Calculated properties

TaNbP₂ (P6̄m2) | DFT-r2SCAN | V/N 15.9 Å3/atom
ScVMo2 (P2/m), -1.5% biaxial strain in the (010) plane | DFT-PBEsol | calculated band gap E_g 0.00 eV
Hf₂WTaO₈ (Cmmm), -2% biaxial strain parallel to (001) | DFT (LDA) (remark: doubtful) | density of electronic states g(E) within roughly 0.4 eV on either side of the Fermi level 0.524 states/eV per atom
fct iron platinum | DFT-r2SCAN | V/N 13.9 Å3/atom; vs measured: volume = 13.70 Å³/atom (diffraction)